DFT results

formula & symmetry & case & theory & result & expt. \\
\hline
tetragonal CdZnSi$_2$As$_4$ & I$\bar{4}$ & - & DFT-HSE06 & calculated E$_g$^dir 1.69 eV; calculated energy gap including spin-orbit interaction 1.61 eV & - \\
trigonal Ni$_3$Ru$_2$Al$_6$ & P$\bar{3}$m1 & (01$\bar{1}$3)-oriented surface, spin-restricted & DFT-r2SCAN & surface energy per unit area 2.11 J/m² & - \\
trigonal Ni$_2$Sn$_4$Te & P$\bar{3}$m1 & - & DFT-r2SCAN & ΔE$_f$ -0.11 eV per atom & - \\
Nb2MoCN2 & Amm2 & - & DFT-r2SCAN & modulus of elasticity in shear 173 GPa; modulus of elasticity 436 GPa & - \\
monoclinic Bi$_2$MgO$_4$ & C2/m & - & DFT-r2SCAN & magnetic moment 0.00 Bohr magnetons per atom & - \\
LiCaMgSiN3 & C2/m & - & HSEsol & ΔE$_f$ -1.12 eV per atom & - \\
monoclinic Sr$_6$TiSi$_5$O$_{18}$ & C2 & - & DFT-HSE06 & calculated E$_g$^dir 6.19 eV & - \\
rhombohedral (NH$_4$)$_2$ThW$_6$(S$_2$)$_6$S$_2$Cl$_{14}$ & R$\bar{3}$ & - & HSE06+D3 & cell volume per atom 20.0 Å^3/atom & - \\
ZnP6ON10 & C2/m & - & r2SCAN+rVV10 & calculated E$_g$^dir 4.50 eV & - \\
Nb16N17 & Pmm2 & - & DFT-r2SCAN & crystallographic density D$_x$ 8.06 g/cm^3; formation energy ΔE$_{cp}$ relative to the most competing phases 23 meV/atom; cohesive energy of the solid 6.88 eV per atom; D(E$_F$) 0.16 per eV per atom & - \\
rhombohedral ThCd$_3$P$_2$Se$_2$ & R3m & - & r2SCAN+rVV10 & bulk elastic modulus 64 GPa & - \\
cubic Nd$_2$O$_3$ & - & - & r2SCAN0 & cell volume per atom 17.1 Å^3/atom & volume 16.97 Å³/atom (diffraction) \\
tetragonal CaTh$_2$Ge$_2$ & P4/mbm & (1 1 0)-oriented surface & DFT-r2SCAN & work function φ 2.95 eV & - \\
Ca4Sn9Te13 & I4/m & - & DFT-r2SCAN & crystallographic density D$_x$ 5.65 g/cm^3; formation energy ΔE$_{cp}$ relative to the most competing phases 18 meV/atom; cohesive energy of the solid 3.33 eV per atom & - \\
monoclinic Hf$_5$O$_2$N$_5$ & C2/m & (2 0 $\bar{3}$)-oriented surface & DFT-r2SCAN & work function φ 4.09 eV & - \\
BaSi4O9 & P321 & - & DFT-r2SCAN & crystallographic density D$_x$ 3.98 g/cm^3; cohesive energy of the solid 6.39 eV per atom & - \\
monoclinic CsLaTh$_2$O$_6$ & C2/m & - & DFT-HSE06 & calculated E$_g$^dir 4.33 eV; calculated energy gap including spin-orbit interaction 4.14 eV; crystallographic density D$_x$ 7.92 g/cm^3; formation energy ΔE$_{cp}$ relative to the most competing phases 36 meV/atom & - \\
monoclinic SbAs$_7$S$_6$ & Pm & - & r2SCAN+D4 & calculated bandgap 2.18 eV & - \\
monoclinic ZnSi$_4$N$_4$ & P2$_1$/c & - & DFT-r2SCAN & magnetic moment 0.00 Bohr magnetons per atom & - \\
GaAl5Sb6 & P31m & - & r2SCAN+rVV10 & crystallographic density D$_x$ 4.45 g/cm^3; formation energy ΔE$_{cp}$ relative to the most competing phases 10 meV/atom; cohesive energy of the solid 3.43 eV per atom & - \\
GeSiO4 & P3121 & - & r2SCAN+rVV10 & m$_e$* 0.48 mₑ & - \\
Cr23C6-type Co$_{23}$B$_6$ & - & (1 1 1)-oriented surface & DFT-r2SCAN & E$_{ad}$ of H using r²SCAN -0.57 eV; E$_{ad}$ of S using r²SCAN -2.41 eV; hydrogen adsorption energy minus sulfur adsorption energy with the r2SCAN meta-GGA functional 1.83 eV & - \\
orthorhombic ScAsS & Cmce & point defect $\mathrm{V_{Sc}}$ (q = 0), in the scandium-rich limit & DFT-r2SCAN & E$_f$ 6.27 eV & - \\
monoclinic CsMgScSe$_2$S & P2$_1$/m & (0 0 1)-oriented surface & band alignment in G0W0 (on r2SCAN's bands) & IP (G0W0, most stable surface) 3.82 eV; G0W0 electron affinity 0.01 eV & - \\
Mg2S2Cl3 & P-1 & - & derived from HSE06, and from the study of self-trapping (r2SCAN, with the carrier's self-interaction removed), with any spin-orbit correction & calculated bandgap with any SOC correction, minus the depth of the hole polaron level 1.28 eV & - \\
cubic Ba$_4$Be$_4$Ge$_{19}$ & I$\bar{4}$3m & - & DFT-r2SCAN & modulus of elasticity in shear 55 GPa; modulus of elasticity 129 GPa & - \\
rhombohedral NaZr$_2$O$_2$ & R$\bar{3}$m & (01$\bar{1}$5)-oriented surface & DFT-r2SCAN & work function φ 3.08 eV & - \\
triclinic BiTeOF$_7$ & P$\bar{1}$ & - & r2SCAN+rVV10 & electron polaron level depth (E$_{CBM}$ − ε$_{pol}$) 3.27 eV; E$_{ST}$ (electron) 1.52 eV; electron self-trapping energy at a metal or metalloid site 1.52 eV & - \\
rhombohedral K$_8$H$_3$O & R$\bar{3}$m & - & r2SCAN+rVV10 & E$_{exf}$ (no vdW term) 28.7 meV Å⁻² & - \\
orthorhombic Sr$_3$As$_4$Te$_4$ & Pmn2$_1$ & - & r2SCAN+rVV10 & modulus of elasticity in shear 14.6 GPa; modulus of elasticity 37.9 GPa & - \\
monoclinic LiAl$_5$Sb$_4$Te$_2$ & C2 & - & derived from HSE06, and from the study of doping limits (r2SCAN+rVV10, against HSE06's band edges) & doping-limit window width 0.73 eV & - \\
orthorhombic SiS$_2$ & - & - & r2SCAN+D4 & ΔE$_f$ -0.75 eV per atom & formation enthalpy -250 kJ/mol, or -0.88 eV/atom (298 K, thermochemical tables) \\